According to PET-MAD-S 1.6 (machine-learned potential), ordered Sc0.8Al0.2N [R-3m] has a second-order elastic constant C44 of 159.5 GPa, a Poisson's ratio (Voigt–Reuss–Hill average) of 0.191, an isotropic aggregate V_P of 9.965 km/s, a v_t (polycrystal) of 6.161 km/s and a Debye temperature (elastic) of 919.5 K.
According to PBE, the barium bismuth oxide Ba2Bi2O5 [P21/c] (biaxially strained by +1.2% in the (001) plane) (remark: doubtful) has a hole effective mass (harmonic mean over directions) of 1.287 m_e.
At the PET-OMat-S (machine-learned potential) level, CdMnAsCl [R3m] (remark: not the ground state; without LO-TO splitting) shows a maximum zone-center phonon frequency (no LO-TO splitting) of 240 cm-1.
At the GFN1-xTB (tight binding) level, zinc-blende SiGe [F-43m] (-0.75% biaxial strain in the (001) plane) (remark: doubtful: the gap is so narrow that the bands may be inverted) shows an electron band mass of 0.30 m_e.
According to PET-OMat-S (machine-learned potential), the Fe-Co-Ni compound Fe2Co3Ni3 [Pmmm] ([100] axis strained uniaxially by +1.2%) has a strain energy of 0.589 meV/atom and a uniaxial stress (tension positive) of 1.438 GPa.
According to RPBE, Fe2RuPd [Pmmm] has an average DOS within approximately ±0.2 eV of the Fermi level of 1.062 states/eV per atom, a mean Fermi velocity ⟨v_F⟩ of 2.883 10⁵ m/s, a spin polarisation near the Fermi level of -2.50 % and a max. atomic spin moment m_s of 2.393 μ_B.
At the HSE06 level, a free-standing 2D crystal of tungsten selenide WSe2 shows a calculated E_g^dir of 2.217 eV.
According to LDA, Sr2TiSnO6 [P4/mmm] has a mean atomic volume of 12.3 Å³ per atom.
According to LDA, NbSSe [R3m] has an average DOS within approximately ±0.2 eV of the Fermi level of 0.872 states/eV per atom and a mean Fermi velocity ⟨v_F⟩ of 2.376 10⁵ m/s.
At the LDA level, YHfZr2 [P3m1] (remark: doubtful: it includes the strain energy of another functional's geometry) shows a formation enthalpy of 0.10 eV atom⁻¹.
According to PBE, InAl2AsSb2 [Cm] has a formation enthalpy of -0.21 eV atom⁻¹.
At the PET-OMat-S (machine-learned potential) level, the Cu-Sn compound Cu3Sn [P63/mmc] shows a mean atomic volume of 14.5 Å³ per atom. Measurements on Cu3Sn (Cmcm) find a volume of 14.29 Å³/atom (293 K, diffraction).
At the optB86b-vdW level, Cu shows a mean atomic volume of 11.7 Å³ per atom. Experimentally, it has a volume of 11.49 Å³/atom (180 K, diffraction).
According to LDA, CsPbClBr2 [P4/mmm] (-4.5% uniaxial strain along [100], other dimensions held) has a hole effective mass (harmonic mean over directions) of 0.087 m_e, a strain energy of 18.96 meV/atom and a uniaxial stress (tension positive) of -3.914 GPa.
At the SevenNet-0 (machine-learned potential) level, the magnesium lanthanum yttrium oxide MgLaYO4 [I4mm] shows a mean atomic volume of 13.1 Å³ per atom.
At the PBE level, a free-standing 2D crystal of tin zirconium telluride SnZrTe4 shows an E_vac − E_F of 5.25 eV.
According to LDA, ordered Sn0.25Ge0.25Si0.5O2 [Pm] has a hole effective mass (harmonic mean over directions) of 1.382 m_e.
According to HSE03, the sodium cobalt gallium oxide Na2CoGaO4 [C2/m] ([010] axis strained uniaxially by +1.6%) has a calculated band gap E_g of 3.97 eV.
According to HSE06, YPdSb [F-43m] (on the lattice of YNiSb) has a calculated E_g^dir of 1.595 eV.
According to PBE+D3(BJ), ordered AlSe0.75S0.25 [P3m1] ([11-20] axis strained uniaxially by -1%) has a lattice parameter a of 3.682 Å, a c lattice constant of 16.19 Å, a ρ of 3.313 g/cm³, an average nearest-neighbor distance ⟨d_NN⟩ of 2.412 Å, a shortest Se nearest-neighbour distance of 2.434 Å and a maximum distance from Se to its first-shell neighbors of 2.440 Å.
According to PET-MAD-S 1.6 (machine-learned potential), HfSi4C5 [R3m] has a lowest zone-center optical phonon frequency (negative if imaginary) of 54.43 cm-1.
According to PBE, the aluminum nitride AlN (biaxially strained by +2% in the (0001) plane) has a calculated band gap E_g of 3.61 eV. In experiments on unstrained AlN (adamantine, P63mc), the band gap is 6.2 eV (300 K).
According to SevenNet-l3i5 (machine-learned potential), the mercury zinc selenide HgZn5Se6 [Pm] (biaxially strained by +1% in the (001) plane) has a mean atomic volume of 25.1 Å³ per atom.
According to PBE, ZrSiC2 [P63mc] has a mean atomic volume of 13.4 Å³ per atom.
According to PBE, Lu2GaAlO6 [R3] has a calculated band gap E_g of 3.65 eV.
At the MACE-MPA-0 (machine-learned potential) level, hexagonal WC (cell parameters taken from WN) shows an incompressibility of 593 GPa. Measurements on unstrained WC (P-6m2) find a bulk modulus of 421 GPa.
At the r2SCAN level, the tantalum niobium vanadium nitride Ta2Nb3VN6 [P3m1] (P3m1 atomic arrangement with 5% mixed pairs) shows a formation enthalpy of -1.34 eV atom⁻¹.
According to MACE-MPA-0 (machine-learned potential), CaCu5-type YCo5 has a formation enthalpy of -0.10 eV atom⁻¹.
According to PBE, Tb3Co4P4 [Pmmm] has a mean atomic volume of 15.5 Å³ per atom.
According to PBEsol, ZrRuC [P-62m] (+1.2% biaxial strain in the (11-20) plane) has an average DOS within approximately ±0.2 eV of the Fermi level of 0.492 states/eV per atom.
At the PBEsol level, the Ti-Co-Be compound TiCo2Be [Fm-3m] shows a mean atomic volume of 10.5 Å³ per atom.
At the LDA level, FeCoB [Fmmm] shows an average DOS within approximately ±0.2 eV of the Fermi level of 0.995 states/eV per atom, a spin polarisation near the Fermi level of -25.12 % and a max. atomic spin moment m_s of 1.667 μ_B.